First-principles data

## InSeCl [P21/c]
r2SCAN+rVV10 results
elastic shear modulus: 12 GPa
Young's modulus (Y): 31 GPa

## In1 Na1 S2 [R-3m]
r2SCAN results
elastic shear modulus: 33 GPa
Young's modulus (Y): 82 GPa

## L10 PdAu
r2SCAN results
elastic shear modulus: 43 GPa
Young's modulus (Y): 119 GPa

## As1 Ga4 P2 Sb1 [Pc]
r2SCAN+rVV10 results
elastic shear modulus: 48 GPa
Young's modulus (Y): 119 GPa

## ordered CdSe0.25S0.75 [I-42m]
r2SCAN results
elastic shear modulus: 17 GPa
Young's modulus (Y): 45 GPa

## hafnium silicate (HfSiO4) [Cmcm]
r2SCAN results
elastic shear modulus: 72 GPa
Young's modulus (Y): 180 GPa
expt.: HfSiO4 (I41/amd): Young's modulus 297 GPa (powder, nanoindentation)

## Ag2 Cl6 Te1 [R-3]
r2SCAN+rVV10 results
elastic shear modulus: 8 GPa
Young's modulus (Y): 21 GPa

## Bi2S [P2/m]
r2SCAN+rVV10 results
elastic shear modulus: 16 GPa
Young's modulus (Y): 41 GPa

## Cr2 Na1 O4 [Fd-3m]
r2SCAN results
elastic shear modulus: 53 GPa
Young's modulus (Y): 142 GPa

## KCaAgSnO4 [P21/c]
r2SCAN+rVV10 results
elastic shear modulus: 36 GPa
Young's modulus (Y): 97 GPa

## Ba6 Mg2 Mn1 Mo2 O18 Th1 [Immm]
r2SCAN results
elastic shear modulus: 74 GPa
Young's modulus (Y): 186 GPa

## Ga2 Mg4 N1 [I4_1/amd]
r2SCAN results
elastic shear modulus: 62 GPa
Young's modulus (Y): 146 GPa

## Sc5As2S [Pnma]
r2SCAN results
elastic shear modulus: 53 GPa
Young's modulus (Y): 134 GPa

## LiCrHfS4 [Imma]
r2SCAN results
elastic shear modulus: 30 GPa
Young's modulus (Y): 78 GPa

## CsGaSb2 [P42/mnm]
r2SCAN+rVV10 results
elastic shear modulus: 12 GPa
Young's modulus (Y): 32 GPa

## Ti22N29 [C2/m]
r2SCAN results
elastic shear modulus: 144 GPa
Young's modulus (Y): 358 GPa

## VMoC [Pna21]
PBEsol results
elastic shear modulus: 153 GPa
Young's modulus (Y): 391 GPa

## N24 Na1 Si12 Ti1 W5 [Pm]
r2SCAN+rVV10 results
elastic shear modulus: 54 GPa
Young's modulus (Y): 138 GPa

## Cu11 O3 [C2/c]
r2SCAN results
elastic shear modulus: 15 GPa
Young's modulus (Y): 43 GPa

## Na3Li12ScV15O45(BO3) [P1]
PBEsol results
elastic shear modulus: 18 GPa
Young's modulus (Y): 46 GPa

## Hg1 Mn1 O3 [P-1]
r2SCAN+U results
elastic shear modulus: 36 GPa
Young's modulus (Y): 98 GPa

## ScAu2 [I4/mmm]
r2SCAN results
elastic shear modulus: 51.8 GPa
Young's modulus (Y): 137 GPa

## Ba39 Bi16 O16 Tc1 [Fmm2]
r2SCAN+rVV10 results
elastic shear modulus: 17 GPa
Young's modulus (Y): 43 GPa

## C3 N1 Ti4 [Pm-3m]
PBEsol results
elastic shear modulus: 208 GPa
Young's modulus (Y): 500 GPa